DFT results

According to SevenNet-l3i5+D3(BJ) (machine-learned potential), RbTaO₃ (rubidium tantalate) in #99 has a volume of 17 Å³ per atom. In experiments on RbTaO3 (C2/m), the volume is 16.53 Å³/atom (diffraction).

According to GGA-PBEsol, a (11-20)-oriented surface of Li₂NbBiO₆ in #148 (7.9 Å film) has a theoretical band gap of 0.9 eV.

At the SCAN level, the (010) surface of In2AlP2As in Cm (6.2 Å film) shows an electron affinity of 4.6 eV.

According to r²SCAN, Mg₃Cd₂Be₂ZnS₈ in #3 (remark: doubtful) has a hole mass (harmonic mean over directions) of 0.692 m_e.

At the GGA-PBEsol level, the (100) surface of Ti2Mo2CN3 in Imm2 (7.2 Å film) shows a mean distance to the nearest neighbour of 2.049 Å, a distance between the film's outermost nuclei of 5.660 Å and a shortest distance between two atoms of 1.963 Å.

At the GGA-PBEsol level, a (10-11)-oriented surface of TiO (titanium(II) oxide) in #189 (4.7 Å film) shows a density of states within about 0.2 eV of the Fermi level of 0.644 states/eV per atom.

At the GGA-PBE level, MgPtHgSi in P63mc shows a density of states within about 0.4 eV of the Fermi level of 0.370 states/eV per atom.

At the GGA-PBE level, MgCdZnS2O in Cmc21 shows a mean distance from S to its 4 nearest neighbours of 2.488 Å.

At the GGA-PBEsol level, Ta2NbVO10 in Pm shows a volume of 16 Å³ per atom.

According to GGA-PBE, a neutral zirconium vacancy (V_Zr) in rocksalt zirconium(III) nitride (32-atom cell) has a mean outward shift of the defect site's first shell of neighbours of 0.065 Å and a largest shift of a host atom of 0.065 Å.

At the PBE+D3(BJ) level, neutral sulfur on the selenium site (S_Se) (next to 3 Sn) in ZrSn₂S₄Se₂ in #156 (36-atom cell, from the pure elements) shows a formation energy of -0.3 eV.

According to PBEsol0, a neutral oxygen vacancy (V_O) (site 4 of 4) in a sheet of W₄S₃O₅ (36-atom cell) (remark: doubtful) has an ionization energy of 5.9 eV.

At the HSE level, a (11-20)-oriented surface of Pb₃S₂Se in #164 (4.2 Å film) shows an electron affinity of 2.9 eV.

At the GGA-PBE level, Lu₂Co₅RuB₄ in #65 (remark: doubtful: it includes the strain energy of another functional's geometry) shows an energy of mixing from LuCo3B2 and LuRu3B2 in the P6/mmm structure of 14.93 meV/atom.

At the HSE06@PBE level, In₂Al₃P₄As in #44 shows a theoretical smallest direct gap of 2.192 eV.

At the PBE+D3(BJ) level, Sr2PbSnO6 in C2/m shows a formation energy of -2.0 eV per atom.

According to PET-OMAD-S (machine-learned potential), a (11-20)-oriented surface of GaBSb₂ in #160 (6.0 Å film) has a surface energy of 0.5 J/m².

At the RPBE level, Co2Ta5NbS12 in P321 shows a theoretical band gap of 0.0 eV.

At the PBE+D3(BJ) level, a free-standing 2D crystal of Sb₂Se₃ (antimony(III) selenide) in #62 (3 layers) shows a cleavage energy of 0.6 J/m².

At the GGA-PBEsol level, a (001)-oriented surface of Au₄Ag in #12 (6.1 Å film) shows a mean distance to the nearest neighbour of 2.796 Å, a distance between the film's outermost nuclei of 4.672 Å and a shortest distance between two atoms of 2.794 Å.

At the GGA-PBEsol level, a (001)-oriented surface of NaIn in #227 (9.3 Å film) (remark: doubtful: it includes the strain energy of another functional's geometry) shows a surface energy of 0.5 J/m².

At the GGA-PBEsol level, antimony replacing cadmium (Sb_Cd) in CdZn₃SO₃ in #6 (under +1.5% of biaxial strain in the (001) plane (on the ordered crystal's own axes), 1 in 4) shows a substitution energy of 1.1 eV.

At the GGA-PBE level, PdSeS in #14 (remark: doubtful: it includes the strain energy of another functional's geometry) shows a formation energy of -0.2 eV per atom.

According to LDA, a (111) film of La3In (about 9 Å thick) has a density of states within about 0.2 eV of the Fermi level of 1.313 states/eV per atom.